Computed values

Task: estimate the GGA-PBEsol result for TiTaWPt [P4mm].
Answer: bulk modulus 233 GPa

Q: What does MACE-MPA-0 (machine-learned potential) give for ZnCdAl₄O₈ [C2/m]?
A: The bulk modulus is 186 GPa.

Q: What does MS0 give for Cs₂K₃LiF₆ [C2]?
A: The calculated band gap is 6.02 eV.

Task: estimate the GGA-PBEsol result for K₂AuAs [Cmcm] (remark: doubtful).
Answer: static permittivity 13.2

Task: estimate the r²SCAN result for PdRuF₆ [R3̄] (biaxially strained by +0.5% in the (0001) plane) (remark: doubtful: two programs disagree under PBEsol).
Answer: net moment 0.00 μB per atom

Q: What does r²SCAN give for InGa₄N₅ [I4̄]?
A: The calculated band gap is 1.55 eV.
Measurements on In0.20Ga0.80N (alloy, P63mc) find a band gap of 2.4 eV (film, 298 K, n-type, corrected for Fermi energy using interpolated electron mass, resonant Raman scattering).

Q: What does r²SCAN give for CaCd₂Sb₂ [P3̄m1] (pressure: 8 GPa)?
A: The calculated band gap is 0.60 eV.

Q: What does GFN1-xTB (tight binding) give for Pb6CdTe7 [I4/mmm]?
A: The bulk modulus is 84 GPa.

Q: What does GGA-PBEsol give for HfTi₃Ru₂Pt₂Sb₄ [C2]?
A: The energy of formation is -0.75 eV per atom.

Task: estimate the GGA-PBEsol result for MgLa₂Zn [Fm3̄m].
Answer: density of states within about 0.2 eV of the Fermi level 0.953 states/eV per atom, mean Fermi velocity 3.767 10⁵ m/s, shear modulus (Hill average) 23.23 GPa, Young's modulus (Hill average) 59.09 GPa, elastic constant C11 57.28 GPa and elastic constant C12 36.13 GPa

Q: What does GGA-PBEsol give for inverse perovskite Sc₃AlC?
A: The bulk modulus is 106 GPa.

Task: estimate the GGA-PBEsol result for Mn₃Si [P6₃/mmc] (with the lattice vectors of Mn₃Ge) (remark: without LO-TO splitting).
Answer: top optical phonon 354 cm⁻¹

Task: estimate the r²SCAN result for Mg₂PbGeAs₄ [I4̄].
Answer: lattice constant a 6.047 Å, lattice constant c 11.76 Å, density 4.850 g/cm³ and mean distance to the nearest neighbour 2.519 Å

Task: estimate the r2SCAN+rVV10 result for TaGaSeCl₄ [C2] (-3% strain along [100], no Poisson relaxation) (remark: without LO-TO splitting).
Answer: top optical phonon 367 cm⁻¹

Task: estimate the HSE06+D3(BJ) result for WMo₃S₈ [P6̄m2] ([11̄00]–[0001] shear strain: +3.38%).
Answer: calculated smallest direct gap 2.110 eV, energy relative to the unstrained cell 1.666 meV/atom and shear stress 0.899 GPa

Task: estimate the revM06 result for Ba4SbBr5 [Immm].
Answer: calculated band gap 3.14 eV

Task: estimate the r²SCAN result for WGaS₄ [C2/m].
Answer: density 5.476 g/cm³, mean distance to the nearest neighbour 2.332 Å, lattice constant a 11.17 Å, lattice constant b 6.810 Å, lattice constant c 6.142 Å and β of the conventional cell 97.73 °

Q: What does HSE give for NbW₂Mo₉ [Immm] (biaxially strained by +1.5% in the (010) plane)?
A: The density of states within about 0.4 eV of the Fermi level is 0.432 states/eV per atom and the mean in-plane stress, positive in tension is 6.660 GPa.

Task: estimate the r²SCAN result for HfNH [F4̄3m].
Answer: lowest optical phonon at the zone centre (negative if imaginary) 388.5 cm⁻¹

Q: What does GGA-PBEsol give for PbCdSn₂TeSe₃ [Pmmm]?
A: The energy of formation is -0.42 eV per atom.

Task: estimate the GFN1-xTB (tight binding) result for B₅P₃AsSb [R3m] ([11̄00]–[0001] shear strain: +5.4%).
Answer: energy relative to the unstrained cell 11.79 meV/atom and shear stress 5.262 GPa

Q: What does SevenNet-0 (machine-learned potential) give for Ir₂ZnSi [P4/mmm]?
A: The lowest optical phonon at the zone centre (negative if imaginary) is 65.23 cm⁻¹.

Q: What does r²SCAN give for LiSr₂CuSb₂ [P6̄m2]?
A: The mean lattice thermal conductivity at 300 K is 3.468 W/(m K), the lattice thermal conductivity across the c axis at 300 K is 4.020 W/(m K), the lattice thermal conductivity along the c axis at 300 K is 2.363 W/(m K) and the mean lattice thermal conductivity at 300 K with a single isotope of each element is 3.540 W/(m K).

Q: What does SevenNet-l3i5 (machine-learned potential) give for B2 TiRu (uniaxial strain ∥ [111]: -4.5%)?
A: The volume is 14.5 Å³ per atom.
In the lab, unstrained TiRu (Pm-3m) shows a volume of 14.42 Å³/atom (diffraction).

Task: estimate the GGA-PBEsol result for In3Ga2P5 [I-4m2].
Answer: volume 23.2 Å³ per atom

Q: What does AM05 give for Ta₂Cu [I4/mmm] (with the lattice vectors of Ta₂Pt)?
A: The density of states within about 0.2 eV of the Fermi level is 0.777 states/eV per atom and the mean Fermi velocity is 4.602 10⁵ m/s.

Task: estimate the r²SCAN result for TiCu₂Ga [P4/mmm].
Answer: volume 13.6 Å³ per atom

Q: What does evGW0@r2SCAN give for La2Se3 [C2/c]?
A: The calculated band gap is 3.14 eV.
Experiment gives La2Se3 (I-43d) a band gap of 2.3 eV.

Task: estimate the r²SCAN result for ZrIn₃ [I4/mmm] ((001) in-plane biaxial strain of +2.4%, no out-of-plane cell relaxation) (remark: without LO-TO splitting).
Answer: top optical phonon 162 cm⁻¹

Task: estimate the r²SCAN result for ilmenite-type ZnTiO₃ [R3̄] (uniaxial strain ∥ [0001]: +1.5%).
Answer: lowest optical phonon at the zone centre (negative if imaginary) 133.3 cm⁻¹, mean electronic relative permittivity 5.288, long-wavelength refractive index (mean over directions) 2.300 and birefringence (extraordinary less ordinary index) -0.211

Task: estimate the optB88-vdW result for BaAg2SiS4 [I-42m].
Answer: volume 23.6 Å³ per atom

Task: estimate the GGA-PBEsol result for HfZrSiGeO₈ [I4̄m2].
Answer: calculated band gap 4.85 eV